{"compound": "L10 TiAl", "method": "PBE0", "volume [Å³ per atom]": 16}
{"compound": "ZnAl2O4 spinel", "method": "DFT-HSE06", "theoretical least direct gap [eV]": 5.95}
{"compound": "MnGeP2", "space_group": "No. 122", "method": "rev-vdW-DF2", "volume [Å³ per atom]": 20}
{"compound": "gamma′-Ni3Al", "space_group": "Pm-3m", "method": "rVV10", "longitudinal speed of sound [km/s]": 6.36, "transverse speed of sound [km/s]": 3.43, "Debye temperature [K]": 495, "measured": "Debye temperature 391 K (calorimetric, specific heat)"}
{"compound": "Rb3Sb2Br9", "space_group": "No. 164", "method": "DFT (LDA)", "formation energy [eV per atom]": -1.1}
{"compound": "alpha-Fe2O3", "space_group": "R-3c", "method": "DFT-r2SCAN", "lattice constant a [Å]": 5.008, "lattice constant c [Å]": 13.759, "measured": "a = 5.025, c = 13.735 Å (hematite, corundum type)"}
{"compound": "Heusler Co2MnSi", "space_group": "No. 225", "method": "HSEsol", "lattice constant a [Å]": 5.546, "measured": "a = 5.654 Å (L21, 298 K)"}
{"compound": "half-Heusler HfPdSn", "method": "DFT-HSE06", "formation energy [eV per atom]": -0.9}
{"compound": "CdCr2Se4 spinel", "method": "RPBE", "formation energy [eV per atom]": -0.6}
{"compound": "Ba2GdInSe5", "space_group": "Cmc21", "method": "HSEsol", "volume [Å³ per atom]": 29, "measured": "volume 29.57 Å³/atom (153 K, diffraction)"}
{"compound": "alpha-WCl6", "method": "DFT-HSE06", "formation energy [eV per atom]": -0.9, "measured": "formation enthalpy -602.5 kJ/mol (298 K)"}
{"compound": "fcc Sr", "method": "DFT-r2SCAN", "isotropic shear modulus [GPa]": 4.47, "isotropic Young's modulus [GPa]": 11.9, "isotropic Poisson's ratio": 0.331, "elastic constant C11 [GPa]": 14.5, "elastic constant C12 [GPa]": 10.3, "elastic constant C13 [GPa]": 10.3, "measured": "shear modulus 6.03 GPa (α (A1), 298 K), Young's modulus 15.7 GPa (α (A1), 298 K), Poisson's ratio 0.28 (α (A1), 298 K), C11 14.7 GPa (single crystal, 298 K), C12 9.9 GPa (single crystal, 298 K)"}
{"compound": "PbF2", "space_group": "Fm-3m", "method": "r2SCAN0", "highest phonon at Γ with LO-TO splitting [cm⁻¹]": 337, "LO phonon at Γ [cm⁻¹]": 337, "measured": "zone-centre LO phonon 337 cm⁻¹ (β)"}
{"compound": "rock salt KBr", "space_group": "No. 225", "method": "DFT-r2SCAN", "highest phonon at Γ with LO-TO splitting [cm⁻¹]": 163, "LO phonon at Γ [cm⁻¹]": 163, "measured": "zone-centre LO phonon 166 cm⁻¹"}
{"compound": "BiTeI", "space_group": "No. 156", "system": "lattice parameters and atomic positions from r2SCAN+rVV10", "method": "r2SCANh", "theoretical least direct gap [eV]": 1.89, "measured": "BiTeI (P-3m1): band gap 0.38 eV"}
{"compound": "BeAlSiO4(OH)", "space_group": "P21/c", "method": "r2SCAN0", "elastic constant C33 [GPa]": 343, "elastic constant C44 [GPa]": 115, "elastic constant C66 [GPa]": 87.2}
{"compound": "CsCl-type TlBr", "method": "vdW-DF3-opt2", "isotropic shear modulus [GPa]": 11.2, "isotropic Young's modulus [GPa]": 29.4, "isotropic Poisson's ratio": 0.310, "elastic constant C11 [GPa]": 42.6, "elastic constant C12 [GPa]": 17.3, "elastic constant C13 [GPa]": 17.3, "measured": "shear modulus 8.7 GPa, Young's modulus 24 GPa, Poisson's ratio 0.33, C11 37.6 GPa (cubic, single crystal, 298 K), C12 14.8 GPa (single crystal, 293 K, ultrasonic)"}
{"compound": "CoTiO3", "space_group": "R-3", "method": "DFT-r2SCAN", "formation energy [eV per atom]": -2.5, "measured": "formation enthalpy -1208 kJ/mol (298 K, Kubaschewski's thermochemical tables)"}
{"compound": "calcite-type VBO3", "space_group": "No. 167", "method": "optB86b-vdW", "spin moment of V [μB]": 1.58}
{"compound": "Sr2Co2O5", "space_group": "Ima2", "method": "r2SCAN+rVV10", "remark": "in its own antiferromagnetic order", "magnetic moment [μB per atom]": 0.0}
{"compound": "xenotime YPO4", "method": "RPBE", "lattice constant a [Å]": 7.069, "lattice constant c [Å]": 6.082, "measured": "a = 6.86 Å (ZrSiO4 type)"}
{"compound": "dwornikite (NiSO4·H2O)", "method": "rev-vdW-DF2", "bulk modulus [GPa]": 70, "measured": "bulk modulus 60 GPa (monoclinic kieserite type (alpha), high-pressure crystallography)"}
{"compound": "Gd2CuO4", "space_group": "No. 139", "method": "B3LYP", "spin moment of Gd [μB]": 6.86, "spin moment of Cu [μB]": 0.61}
{"compound": "C", "space_group": "Fd-3m", "system": "on the r2SCAN structure", "method": "QSGW", "theoretical least direct gap [eV]": 8.03, "measured": "smallest direct gap 7.3 eV (diamond)"}
{"compound": "AgBiP2S6", "space_group": "No. 2", "method": "DFT-r2SCAN", "volume [Å³ per atom]": 23, "measured": "volume 21.67 Å³/atom (293 K, diffraction)"}
{"compound": "vacancy-ordered double perovskite Rb2TeBr6", "system": "lattice parameters and atomic positions from r2SCAN+rVV10", "method": "HISS", "theoretical least direct gap [eV]": 2.96}
{"compound": "orthorhombic SiP", "space_group": "Cmc21", "method": "DFT-r2SCAN", "lattice constant a [Å]": 3.521, "lattice constant b [Å]": 20.527, "lattice constant c [Å]": 14.486, "measured": "a = 3.526, b = 20.563, c = 13.666 Å (single crystal, 293 K, single-crystal X-ray diffraction, on the paper's own axes)"}
{"compound": "downeyite (SeO2)", "method": "rev-vdW-DF2", "theoretical band gap [eV]": 3.3}
{"compound": "rock salt RbF", "method": "revTPSS", "isotropic shear modulus [GPa]": 13.8, "isotropic Young's modulus [GPa]": 34.7, "isotropic Poisson's ratio": 0.259, "elastic constant C11 [GPa]": 49.5, "elastic constant C12 [GPa]": 11.4, "elastic constant C13 [GPa]": 11.4, "measured": "shear modulus 12.84 GPa (NaCl structure, polycrystal, 298 K, Voigt-Reuss-Hill average of single-crystal constants, from single-crystal elastic constants), Young's modulus 33.35 GPa (NaCl structure, polycrystal, 298 K, Voigt-Reuss-Hill average of single-crystal constants, from single-crystal elastic constants), Poisson's ratio 0.299 (rock salt, 295 K, Hill average of single-crystal constants, ultrasonic pulse), C11 55.3 GPa (295 K), C12 12.55 GPa (NaCl structure, single crystal, adiabatic, extrapolated to 0 K)"}
{"compound": "zabuyelite (Li2CO3)", "method": "r2SCAN+rVV10", "formation energy [eV per atom]": -2.0, "measured": "formation enthalpy -1215.9 kJ/mol, or -2.1003 eV/atom (298 K)"}
{"compound": "monticellite (CaMgSiO4)", "method": "revTPSS", "isotropic shear modulus [GPa]": 55.8, "isotropic Young's modulus [GPa]": 142, "isotropic Poisson's ratio": 0.273, "elastic constant C11 [GPa]": 148, "elastic constant C12 [GPa]": 74.3, "elastic constant C13 [GPa]": 57.9, "measured": "shear modulus 55.2 GPa (monticellite (olivine), single crystal, 298 K, isotropic average)"}
{"compound": "GdFeO3", "space_group": "Pnma", "method": "B3LYP", "remark": "the highest polar mode's", "TO phonon at Γ [cm⁻¹]": 526}